We ran r²SCAN on the (100) surface of KCaAs in P4/nmm (7.6 Å film) and found that its electron affinity (EA) is 2.46 eV.
When Sn₈AuNiSb₁₀ in Cmmm is calculated with PET-OMat-S (machine-learned potential) (remark: doubtful: the cell and its end members may not have kept one structure), the enthalpy of mixing ΔH_mix from the I4/mmm end members AuSn₄Sb₅ and NiSn₄Sb₅ is -0.733 meV per atom.
We ran PBEsol on the (010) surface of SrAuIn in Pnma (7.1 Å film) and found that its work function φ is 3.29 eV.
When a neutral vacant O site (next to 1 Al, 1 Ga and 2 Ni) in AlGaNiO₄ in Imma (28-atom supercell) is calculated with r2SCAN+rVV10 (remark: not the ground state), the theoretical width of the largest electronic gap close to EF is 1.005 eV and the theoretical occupied-unoccupied gap is 1.005 eV.
In experiments on bulk YTaO4 (C2/c), the band gap is 5.0 eV (transmittance). When a (1 1 0)-oriented surface of M-type yttrium tantalate (film thickness 4.7 Å) is calculated with HSE06, the theoretical smallest direct gap is 5.797 eV.
When a neutral Pt interstitial in Pt2AgTe3 in P-3m1 (36-atom cell, from the pure elements) is calculated with r²SCAN, the defect formation energy is 0.80 eV.
When ordered ZnS₀.₂₅Se₀.₇₅ in P3m1 is calculated with PBEsol+D3(BJ), the theoretical electronic band gap is 1.45 eV.
When the (110) surface of MnCu2Ga in Fm-3m (4.1 Å film) is calculated with PBEsol+SOC, the surface formation energy is 1.53 J m⁻².
When a (0 1 0)-oriented surface of Mo₈Ti in C2/m (film thickness 4.4 Å) is calculated with r²SCAN, the theoretical electronic band gap is 0.00 eV.
When a W substitutional on Nb in Nb₂Cs₅S₄Cl₉ in Immm (substituted fraction x = 1/4) is calculated with PBEsol, the net magnetic moment of the simulation cell (spin only) is 1 μB and the largest local spin magnetic moment μ_spin is 0.112 μB.
When neutral He at an interstitial site in SnAg₂Pd₉ in P4/mmm (24-atom supercell) is calculated with r2SCAN-L, the density of electronic states g(E) within roughly 0.4 eV on either side of the Fermi level is 0.814 states/eV per atom.
We ran PBEsol on a neutral Te-on-In antisite (next to 6 Te) in In2HgTe2 in P-1 (30-atom cell) and found that its density of electronic states g(E) within roughly 0.4 eV on either side of the Fermi level is 0.376 states/eV per atom.
We ran HSE06 on a (0 1 0)-oriented surface of Ga₂SSe₂ in Cm (film thickness 5.6 Å) and found that its surface formation energy is 0.36 J m⁻².
We ran PBEsol on GaAl₁₁Cu₂Ti₂ in P1 (widely separated impurity pair) and found that its density of electronic states g(E) within roughly 0.4 eV on either side of the Fermi level is 0.354 states/eV per atom.
We ran PBEsol on Sb substituting for S in In2S3 in R-3c (1 in 24) and found that its energy of substitution is 2.56 eV.
We ran PBEsol on Al₄NiPtAgIr in Amm2 and found that its mean atomic volume is 13.8 Å^3/atom.
We ran SevenNet-l3i5 (machine-learned potential) on Ir₅MnV₄ in P4/mmm and found that its shear modulus (VRH average) is 114.7 GPa, its modulus of elasticity (Hill average) is 302.9 GPa, its elastic tensor component C11 is 442.4 GPa, its elastic tensor component C12 is 147.9 GPa, its elastic tensor component C13 is 236.5 GPa and its elastic tensor component C33 is 408.8 GPa.
When a Ge substitutional on Al (site 1 of 2) in Al₃Zr₁₂Mg in P4/mmm (substituted fraction x = 1/6) is calculated with r²SCAN, the energy of substitution is -0.25 eV.
We ran PBEsol on a (111) film of Ti3Te (about 7 Å thick, with Zr for the outermost Ti) and found that its density of electronic states g(E) within roughly 0.2 eV on either side of the Fermi level is 1.047 states/eV per atom.
We ran HSE06 on Zn substituting for Al (10-fold site) in FeAl3Si2 in Pbcn (1 in 12) and found that its density of electronic states g(E) within roughly 0.4 eV on either side of the Fermi level is 0.211 states/eV per atom.
When the (001) surface of AgBO2 in C2/c (7.6 Å film) is calculated with HSE06, the ionization energy is 7.35 eV.
We ran MACE-MPA-0 (machine-learned potential) on Ti4CrPd3 in P4/mmm and found that its heat of formation is -0.44 eV/atom.
When a (100) film of Sc4GeS3 (about 8 Å thick, with Ce for the outermost Sc) is calculated with PBEsol, the density of electronic states g(E) within roughly 0.2 eV on either side of the Fermi level is 2.007 states/eV per atom and the spin polarization near the Fermi level is 28.68 %.
When Zn₂AgSc in Fm3̄m is calculated with r2SCAN+SOC, the density of electronic states g(E) within roughly 0.2 eV on either side of the Fermi level is 0.354 states/eV per atom and the average Fermi velocity is 6.201 10⁵ m/s.
When AgInSe2 in R-3m is calculated with v2-sregTM, the density of electronic states g(E) within roughly 0.4 eV on either side of the Fermi level is 0.316 states/eV per atom.
When AlGaFe₃ in R3̄m is calculated with PBEsol, the length of lattice vector a is 4.947 Å, the lattice parameter c is 18.29 Å, the calculated density is 6.791 g/cm^3, the mean nearest-neighbor separation is 2.474 Å and the closest atom–atom distance is 2.467 Å.
When the (001) surface of Ti2Sn in Pnma (4.3 Å film) is calculated with r²SCAN, the density of electronic states g(E) within roughly 0.2 eV on either side of the Fermi level is 1.095 states/eV per atom.
When neutral S on the P site in a sheet of AlPSiS (48-atom supercell) is calculated with r2SCAN+D4 (remark: doubtful), the ionization energy is 5.11 eV.
We ran PET-OMAD-S (machine-learned potential) on a (1 1 0)-oriented surface of GaIn₂Te₃ in I4/mmm (film thickness 6.1 Å) and found that its surface formation energy is 0.13 J m⁻².
We ran HSE06 on RhNaSe₂ in R3̄m and found that its theoretical width of the largest electronic gap close to EF is 1.647 eV and its theoretical occupied-unoccupied gap is 1.647 eV.
We ran WC on a (1 1 0)-oriented surface of TiTe₄ in P4/mcc (film thickness 13.7 Å) (remark: doubtful: it includes the strain energy of another functional's geometry) and found that its surface formation energy is 0.29 J m⁻².
When neutral Sc on the Ir site in Sn₃NiIr₂Sc₃ in P31m (27 atoms per supercell, pure elements as reference) is calculated with BEEF-vdW (remark: doubtful: it includes the strain energy of another functional's geometry), the defect formation energy is 2.31 eV.